First-principles data

Tc2OsC in P-6m2 | r2SCAN | volume per atom: 12.0 A^3/atom
NaMo3Re3Te6Se2 in R3 | r²SCAN+rVV10 | volume per atom: 23.9 A^3/atom
Ba3Y4O9 in R-3c | r2SCAN | volume per atom: 17.0 A^3/atom
SrRuO3 in Cmcm | r2SCAN | volume per atom: 12.2 A^3/atom [measured: SrRuO3 (Pnma): volume = 12.08 Å³/atom (diffraction)]
MgZn2P2 in P-3m1 | r2SCAN | volume per atom: 17.3 A^3/atom
SrSe3 in Pca21 | r²SCAN+rVV10 | volume per atom: 28.4 A^3/atom
CdSc2O4 in Fd-3m | r2SCAN | volume per atom: 13.0 A^3/atom
MgAlSbTe in Pmn21 | r²SCAN+rVV10 | volume per atom: 31.2 A^3/atom
MnFe2Pt in P4/mmm | r2SCAN | volume per atom: 13.8 A^3/atom
CsNaV2Si4O12 in C2/m | r²SCAN+U | volume per atom: 12.9 A^3/atom
Li3NiIr5Zn in Cm | r2SCAN | volume per atom: 13.2 A^3/atom
CaZn2Sb2 in P-3m1 | r²SCAN+rVV10 | volume per atom: 25.1 A^3/atom [measured: volume = 25.50 Å³/atom (diffraction)]
SrCa3Cl8 in Pm-3m | r2SCAN | volume per atom: 25.9 A^3/atom
Re3CoOs in Pmma | r2SCAN | volume per atom: 13.7 A^3/atom
Y3Au3Sb4 in I-43d | r²SCAN+rVV10 | volume per atom: 24.0 A^3/atom [measured: volume = 23.66 Å³/atom (diffraction)]
Ba2SnWO6 in R3 | r2SCAN | volume per atom: 16.9 A^3/atom
rhombohedral MoS2 | r²SCAN+D4 | volume per atom: 18.1 A^3/atom [measured: volume = 17.68 Å³/atom (diffraction)]
Ta2CdC in P63/mmc | r2SCAN | volume per atom: 15.5 A^3/atom
GaAl3As4 in P-43m | r²SCAN+rVV10 | volume per atom: 22.7 A^3/atom
Zn2HfSe4 in I-4 | r²SCAN+rVV10 | volume per atom: 25.5 A^3/atom
Ho6WO12 in R-3 | r2SCAN | volume per atom: 13.2 A^3/atom [measured: volume = 13.48 Å³/atom (diffraction)]
Li2Ca5Sc4O10 in R-3m | r2SCAN | volume per atom: 13.0 A^3/atom
ScZr in R-3m | r²SCAN+D4 | volume per atom: 23.9 A^3/atom
BiNiO3 in P-1 | r²SCAN+U | volume per atom: 11.8 A^3/atom